Computed values

SrRuSb2 [P4/nmm], (100) surface plane, 10.9-Å-thick slab | v2-sregTM | WF 4.00 eV
HfNi6Sn [P4/mmm], cadmium dopant on a tin site, sublattice concentration 1/4 | r²SCAN+SOC (remark: doubtful: the average over energy may be far from the value at the Fermi level itself, and can even change the other way) | electronic density of states near the Fermi level (within about 0.4 eV) 0.701 states/eV per atom
ZrNi4P2 [P42/mnm], neutral Zr vacancy, 28-atom cell | LDA | electronic density of states near the Fermi level (within about 0.4 eV) 0.697 states/eV per atom
Mg2SnZnO4 [Pm], neutral oxygen-site vacancy (next to 1 Mg, 2 Sn and 1 Zn), relative to the pure elements, supercell of 32 atoms | r2SCAN | defect formation energy 4.18 eV
Hf5In [P-62m], Zr substituting for Hf (next to 10 Hf and 2 In), 1 in 30 | HSE06 | substitution energy E_sub -0.08 eV
B19 WIr [Pmma] | PET-MAD-S 1.6 (machine-learned potential) | mean atomic volume 14.9 Å³ per atom [experiment: volume 14.78 Å³/atom (diffraction)]
indium disilicate [C2/m], titanium dopant on an indium site, sublattice concentration 1/8 | PBEsol (remark: doubtful: the moment doesn't fit the electron count, so bands are partly filled on this k-mesh) | total spin moment per cell 0.889 Bohr magnetons | largest local magnetic moment (spin contribution) 0.591 Bohr magnetons
TiVS3 [P21/m], (100) surface plane, 11.4-Å-thick slab | PBEsol | magnetic moment per atom 0.09 μB per atom
MnNi2Ga3 [P4/mmm], (110) surface plane, 7.7-Å-thick slab | PET-OMat-S (machine-learned potential) | E_surf 1.17 J/m2
Nb2Co3Zn2 [R-3m] | PBEsol | length of lattice vector a 4.183 angstrom | lattice constant c 18.97 angstrom | calculated density 8.549 g/cm3 | average nearest-neighbor distance 2.435 angstrom | shortest interatomic distance d_min 2.419 angstrom
SrMg5P4 [P-3m1], neutral phosphorus-site vacancy (4-fold site), periodic cell with 40 atoms | HSE06 (remark: doubtful: the k-mesh, or the interpolation on it, may be too coarse) | theoretical largest Eg near the Fermi energy 0.907 eV | theoretical energy gap between occupied and unoccupied states 0.000 eV | total spin moment per cell 1 Bohr magnetons | largest local magnetic moment (spin contribution) 0.027 Bohr magnetons
TiNbAl2 [P4/mmm], hafnium dopant on a niobium site, sublattice concentration 1/8 | PBEsol | electronic density of states near the Fermi level (within about 0.4 eV) 0.644 states/eV per atom
TaPd2 [Immm], (010) surface plane, 7.7-Å-thick slab | PBEsol | WF 4.62 eV
Ca2NiO4 [Fd-3m] | MACE-MPA-0 (machine-learned potential) | Hill-averaged shear modulus GH 33.57 GPa | polycrystalline Young's modulus (Hill) 90.83 GPa | C11 159.4 GPa | C12 74.71 GPa | C44 28.73 GPa | VRH Poisson's ratio 0.353
CsRbCaCl4 [I4mm], (100) surface, 10.6 Å film | PBEsol | E_vac − E_VBM 6.22 eV
KGdTe2 [R-3m], (10-10) surface plane, 7.7-Å-thick slab | PBEsol | theoretical E_gap 0.21 eV
La5CSe4 [I4], neutral La interstitial, 40-atom cell, from the pure elements | r2SCAN | defect formation energy 3.04 eV
W2Fe3P [P63/mmc] | HSE06 (remark: doubtful: it includes the strain energy of another functional's geometry) | E_form -0.04 eV/atom
orthorhombic NiGe [Pnma] | PBEsol | E_form -0.38 eV/atom
Mg2Pd4Sn3, thin (001)-oriented layer, thickness ≈ 9 Å, indexed as {0001} in the underlying hexagonal cell, Ga substituted for the outermost Sn | optB88-vdW | electronic density of states near the Fermi level (within about 0.2 eV) 0.466 states/eV per atom
KInO2 [P63/mmc], (11-20) surface plane, 8.3-Å-thick slab | r2SCAN | E_surf 0.98 J/m2
LuPtAs [P63/mmc], gold dopant on a platinum site, sublattice concentration 1/12 | r2SCAN | length of lattice vector a 4.235 angstrom | lattice constant c 14.97 angstrom | mean dopant-site bond length (CN = 3) 2.549 angstrom | change in average atomic volume 0.379 %
Mg2ZrO4 [C2/m], (010) surface, 6.6 Å film | HSE06 | E_surf 1.25 J/m2
ordered BaZr0.5Ti0.5O3 [Fm-3m], neutral fluorine interstitial, relative to the pure elements, supercell of 30 atoms | PBEsol | defect formation energy 0.51 eV